DFT results

At the PET-OMat-S (machine-learned potential) level, TiTa₂NiAl₈ (No. 25) shows a cell volume per atom of 15.5 Å^3/atom.
At the r2SCAN level, Sn₃ZnS₄ (No. 166) shows a cell volume per atom of 22.3 Å^3/atom.
At the GFN1-xTB (tight binding) level, Ti₂S₃ (titanium sesquisulfide) (No. 148) (remark: doubtful: it relaxed to a cell whose proportions differ from the given one's by over 8%) shows a cell volume per atom of 17.8 Å^3/atom.
According to HISS, WCr₂PtC (No. 123) has a cell volume per atom of 12.9 Å^3/atom.
According to LDA, Bi₃S₄ (No. 166) (+1.6% (0001) biaxial strain) has a cell volume per atom of 24.8 Å^3/atom.
At the HSE06 level, Pb₂ScBiO₆ (No. 148) (+1.5% [0001] uniaxial strain) shows a cell volume per atom of 14.2 Å^3/atom.
At the rVV10 level, C6H4Te4 (P21/c) shows a cell volume per atom of 18.4 Å^3/atom.
At the rVV10 level, HfNbS4 (P-3m1) (+2.4% uniaxial strain along [1-100]) shows a cell volume per atom of 21.6 Å^3/atom.
At the r2SCAN level, ZnTiO₃ (zinc metatitanate) (No. 155) shows a cell volume per atom of 10.4 Å^3/atom.
According to r2SCAN+rVV10, La₄CoBiSb (No. 38) (+3% [100] uniaxial strain) has a cell volume per atom of 30.3 Å^3/atom.
According to MACE-MPA-0 (machine-learned potential), In₂S₃ (indium sulphide) (No. 9) (-4.5% [010] uniaxial strain) has a cell volume per atom of 27.1 Å^3/atom. In experiments on unstrained In2S3 (R-3c), the volume is 21.83 Å³/atom (diffraction).
At the r2SCAN level, hcp tantalum metal shows a cell volume per atom of 18.5 Å^3/atom. Experimentally, Ta (P-421m) has a volume of 18.34 Å³/atom (diffraction).
At the r2SCAN+SOC level, PdCuSn₄ (No. 123) (-0.75% [001] uniaxial strain) shows a cell volume per atom of 22.3 Å^3/atom.
According to HSE06, CsPbBr₃ (cesium lead tribromide) (No. 167) has a cell volume per atom of 41.5 Å^3/atom. When CsPbBr3 (Pnma) is measured, the volume is 39.83 Å³/atom (diffraction).
At the PBEsol level, RbScGaF7 (Amm2) (+1.2% uniaxial strain along [001]) shows a cell volume per atom of 13.5 Å^3/atom.
At the PBEsol level, Cs2MoBr5I (I4mm) shows a cell volume per atom of 34.6 Å^3/atom.
At the vdW-DF3-opt2 level, Ti4HfSiN2 (P-6m2) shows a cell volume per atom of 13.4 Å^3/atom.
According to HSE06, TiRhCoCd (F-43m) has a cell volume per atom of 14.3 Å^3/atom.
At the r2SCAN+D3(BJ) level, C6Cl4O2 (P21/c) (at 3 GPa) shows a cell volume per atom of 14.4 Å^3/atom. Experimentally, C6Cl4O2 (P21/c) at ambient pressure has a volume of 17.01 Å³/atom (100 K, diffraction).
According to PBEsol, Ta₈NiC₄S₈ (No. 166) (+1% (0001) biaxial strain) has a cell volume per atom of 14.9 Å^3/atom.
At the SevenNet-0 (machine-learned potential) level, Co₃Al₄ (No. 139) (+1.5% (001) biaxial strain) shows a cell volume per atom of 12.9 Å^3/atom.
According to PBEsol+D3, LiCuGa₂Se₂S₂ (No. 5) has a cell volume per atom of 20.0 Å^3/atom.
According to MACE-MPA-0+D3(BJ) (machine-learned potential), ZrTiS₄ (No. 10) has a cell volume per atom of 20.7 Å^3/atom.
According to PBEsol, VFeIr₂ (No. 47) has a cell volume per atom of 13.0 Å^3/atom.